Q: What does MACE-MPA-0 (machine-learned potential) give for LaMgAuAg (R3m)?
A: The polycrystalline shear modulus in the Voigt-Reuss-Hill approximation is 23.44 GPa, the E_Hill is 62.22 GPa, the C11 is 91.92 GPa, the C12 is 42.74 GPa, the C13 is 48.99 GPa and the C33 is 75.41 GPa.

Task: estimate the PET-MAD-S 1.6+D3(BJ) (machine-learned potential) result for MgCs2BrClI2 (Immm).
Answer: polycrystalline shear modulus in the Voigt-Reuss-Hill approximation 6.96 GPa, E_Hill 18.49 GPa, isotropic Poisson ratio (VRH) 0.327, longitudinal acoustic velocity (polycrystalline average) 2.560 km s⁻¹, polycrystalline transverse sound velocity 1.297 km s⁻¹ and θD^el 129.0 K

Q: What does PBEsol give for PtIr3Mo4 (Cmm2)?
A: The θD^el is 464.9 K.

As measured, unstrained Zn2V2O7 (C2/m) has a volume of 12.71 Å³/atom (diffraction).
Q: What does r2SCAN give for alpha-zinc pyrovanadate (under biaxial strain of +1% in the (001) plane)?
A: The volume is 13.3 Å³/atom.